DFT results

formula  space group  system  lab value  theory  remark  result
Ti₂MgC(112̄0) slab  R3m, #160  6.1 Å thick  -  DFT-PBEsol  -  workfunction 3.3 eV
Ga₂Pd₄ZrSc  P6̄m2, #187  neutral scandium-on-zirconium antisite defect, 32 atoms/cell  -  DFT-r2SCAN  -  density of states within about 0.4 eV of the Fermi energy 0.542 states/eV per atom
Ga₆PSb₅  Pmm2, #25  neutral interstitial phosphorus, supercell size: 24 atoms, reference: pure elements  -  r2SCAN+D4  -  formation enthalpy 1.9 eV
Mg₂Si₂PAs₃  C2, #5  sulfur substitutional on phosphorus, substitution level 1/4  -  DFT (LDA)  -  computed largest Eg near the Fermi energy 1.052 eV; computed energy gap between occupied and unoccupied states 0.000 eV
BiSn₃LiTe₅  -  (112̄0) slab, film thickness ~9 Å, plane indexed on the ordered lattice  -  DFT-r2SCAN  -  computed Eg 0.7 eV
InRh₂Fe(110) slab  Fm3̄m, #225  8.7 Å thick  -  rMS-RPBEl  -  density of states within about 0.2 eV of the Fermi energy 0.525 states/eV per atom; spin polarization around the Fermi energy -32.87 %; highest spin moment of any atom 3.372 Bohr magnetons
GaBPSb  P3m1, #156  silicon substitutional on phosphorus, substitution level 1/9  -  r2SCAN-L  doubtful  energy of substitution 1.2 eV
Pt₂Te(0001) slab  P6₃/mmc, #194  13.0 Å thick  -  rVV10  -  density of states within about 0.2 eV of the Fermi energy 0.428 states/eV per atom
zeta-Sn₃Cu₁₀  P6₃/m, #176  lithium substitutional on copper (site 1 of 4), substitution level 1/20  -  DFT-r2SCAN  -  energy of substitution -0.8 eV
OsRu₃Te₄Se₄  C2/m, #12  -  -  DFT-PBEsol  -  E_f -0.3 eV per atom
AgW₄  I4/m, #87  palladium substitutional on silver, substitution level 1/5  -  SCAN  doubtful: it includes the strain energy of another functional's geometry  energy of substitution -1.2 eV
braggite (Pt₃PdS₄)  -  arsenic substitutional on sulfur, substitution level 1/16  -  DFT-HSE06  -  computed largest Eg near the Fermi energy 1.116 eV; computed energy gap between occupied and unoccupied states 0.000 eV
Cd3HgS2Te2  R3m  P substituting for Te (next to 1 Cd and 3 Hg), 1 in 8  -  DFT-r2SCAN  -  computed largest Eg near the Fermi energy 0.204 eV
Al₅Sc₄Mg  P4/mmm, #123  -  -  HSE12s  -  density of states within about 0.2 eV of the Fermi energy 0.444 states/eV per atom
AuNb₂(100) slab  P4/nmm, #129  6.7 Å thick  -  DFT (LDA)  -  density of states within about 0.2 eV of the Fermi energy 1.117 states/eV per atom
NiIr₂O₆(001) slab  P4₂/mnm, #136  13.9 Å thick  -  DFT-PBEsol  -  surface formation energy 3.0 J m⁻²
Sn₃Ni₂RhLa₃  P6̄2m, #189  -  -  SevenNet-0 (machine-learned potential)  -  elastic constant C44 35.02 GPa; Hill-averaged Poisson ratio 0.368; longitudinal wave velocity of the polycrystalline aggregate 3.777 km s⁻¹; speed of sound (shear waves, polycrystal) 1.724 km s⁻¹; Debye temperature derived from elastic moduli 204.7 K
RhCo2Ni  P4mm  -  -  DFT-r2SCAN  -  density of states within about 0.2 eV of the Fermi energy 0.883 states/eV per atom; avg. Fermi velocity vF 3.854 10⁵ m/s; spin polarization around the Fermi energy -62.36 %; highest spin moment of any atom 2.013 Bohr magnetons
AgPtZrMg(110) slab  F4̄3m, #216  4.6 Å thick  -  DFT-HSE06  -  density of states within about 0.2 eV of the Fermi energy 0.696 states/eV per atom
In₄Rh₅Mn(110) slab  P4/mmm, #123  4.5 Å thick  -  DFT-PBEsol  -  density of states within about 0.2 eV of the Fermi energy 0.801 states/eV per atom; spin polarization around the Fermi energy 9.65 %; highest spin moment of any atom 3.640 Bohr magnetons
SnGeO3  R-3  -  -  rVV10  -  computed Eg 2.1 eV
rock-salt SnSe(001) slab  Fm3̄m, #225  14.9 Å thick  SnSe (orthorhombic (GeS-type, Pnma)): ionisation energy = 4.92 eV ((100) face, XPS secondary cut-off)  DFT (LDA)  -  valence band maximum below the vacuum level 4.2 eV
Fr2SnI4  I4/mmm  (100) surface, 15.3 Å film  -  DFT-r2SCAN  -  computed minimum direct band gap 1.460 eV
Al₄Pt₂Ru(0001) slab  R3̄m, #166  13.7 Å thick  -  HSE12s+SOC  -  computed Eg 0.0 eV
Ti₂ZrHfS₈  C2/m, #12  -  -  r2SCAN+D3(BJ)  -  cell volume per atom 21 Å3/atom
Cd4ZnSTe4  Imm2  -  -  Stillinger-Weber (force field)  without LO-TO splitting  highest-frequency Γ mode without LO–TO splitting 357 cm-1
GaPt₂La  Pnma, #62  palladium substitutional on platinum (5-fold site), substitution level 1/16  -  r2SCAN+SOC  doubtful: it includes the strain energy of another functional's geometry  energy of substitution 0.4 eV
Nb₃Si₂  P4/mbm, #127  gallium substitutional on niobium (4-fold site), substitution level 1/18  -  rev-vdW-DF2  -  density of states within about 0.4 eV of the Fermi energy 0.518 states/eV per atom
Bi₈S₉O₃  P1, #1  -  -  DFT-r2SCAN  doubtful: it includes the strain energy of another functional's geometry  energy relative to the composition-weighted average of Bi₂O₃ and Bi₂S₃ in their P31c forms 15.75 meV/atom
ilmenite-type TiZnO₃(101̄1) slab  -  4.2 Å thick  -  DFT-r2SCAN  -  valence band maximum below the vacuum level 6.5 eV
NiPdLaSb₂  P4/nmm, #129  neutral palladium vacancy defect, 30 atoms/cell  -  r2SCAN+rVV10  -  density of states within about 0.4 eV of the Fermi energy 0.427 states/eV per atom
Li5Tl2  R-3m  neutral Li vacancy (site 2 of 3), 28-atom cell  -  DFT-PBEsol  -  density of states within about 0.4 eV of the Fermi energy 0.371 states/eV per atom